DFT results

B3 magnesium telluride, at 4.5 GPa by DFT (PBEsol) => computed band gap 2.50 eV [experiment: MgTe (F-43m) at ambient pressure: band gap 3.5 eV (quoted in the Experimental column of Table 1)]
YSc4AlN6 in #156 by evGW0@r2SCAN => computed band gap 1.07 eV
IGZO in #160 by r2SCAN-L => computed band gap 1.44 eV [experiment: InGaZnO4 (R-3m): band gap 3.27 eV (powder, optical gap)]
C12H10Cl2ZnN2O4 in P-1, +3% uniaxial strain along [100] by HSE06+D3 => computed band gap 3.80 eV
Li2GeBr4 in I4/mmm by HSE06 hybrid DFT => computed band gap 1.57 eV
Hg2PbBi5 in #8 by OFR2 => computed band gap 0.00 eV
In2Ga3AlAs6 in #21, +1.5% biaxial strain in the (001) plane by GW (G0W0@HSE06) => computed band gap 1.13 eV
Cu3NiSe2S2 in Cmm2 by HSE06 hybrid DFT => computed band gap 0.00 eV
Sc3Hf2N4 in #166, -1% uniaxial strain along [0001] by DFT (PBEsol) => computed band gap 0.00 eV
carbon diselenide in #136, at 2 GPa, started as P41212 by HSE06+D3 => computed band gap 2.21 eV
La4Co2Cu in #166 by r2SCAN meta-GGA => computed band gap 0.00 eV
HfPdAs in #189 by HSE06 hybrid DFT => computed band gap 0.00 eV
iridium monoboride in #63, +3% biaxial strain in the (010) plane, other dimensions held by HSEsol => computed band gap 0.00 eV
Zr6C2N in #162 by WC => computed band gap 0.00 eV
boron triiodide in #176, at 2 GPa by N12-SX => computed band gap 3.38 eV
Mn2CoS2O4 in #8, +0.8% uniaxial strain along [010] by DFT-LDA => computed band gap 0.00 eV
SC16 gallium arsenide by r2SCANh => computed band gap 0.20 eV [experiment: GaAs (sphalerite, F-43m): band gap 1.42 eV (298 K)]
ordered LaIr2Ge0.5Si1.5 in #115, -3.6% biaxial strain in the (001) plane, other dimensions held by N12 => computed band gap 0.00 eV
B11 TiAu, -1% biaxial strain in the (001) plane by HSE06 hybrid DFT => computed band gap 0.00 eV
MnCo2Ir2ZnGa2 in #99 by HSE06 hybrid DFT => computed band gap 0.00 eV
BaNiPb2 in #63, +1% uniaxial strain along [100] by HSE06 hybrid DFT => computed band gap 0.00 eV
NaLa2TlSe3S in #6 by TPSSh => computed band gap 2.15 eV
Ti2TaV3C4 in #164 by WC => computed band gap 0.00 eV
C9H9ClO3 in #4, at 0.5 GPa by r2SCAN meta-GGA => computed band gap 3.33 eV
PdAu2CuIn2 in #156 by r2SCAN meta-GGA => computed band gap 0.00 eV
MnNi10 in #12 by r2SCAN meta-GGA => computed band gap 0.00 eV
LaMnSiN in #129, -3.6% uniaxial strain along [001], other dimensions held by PBEsol+DMFT => computed band gap 0.00 eV
CoPtAs in P4/nmm by r2SCAN meta-GGA => computed band gap 0.00 eV
C6N12O16 in #14, at 2 GPa by r2SCAN+D3(BJ)-ATM => computed band gap 2.88 eV
ordered Ga0.2Al0.8As0.8Sb0.2 in #44, +1.5% biaxial strain in the (001) plane, other dimensions held by LC-ωPBE (remark: doubtful: the k-mesh, or the interpolation on it, may be too coarse) => computed band gap 7.17 eV
Cd2OSe in #129 by BEEF-vdW => computed band gap 0.00 eV
YAg5 in #12, on the lattice of ScAg5 by r2SCAN+SOC => computed band gap 0.00 eV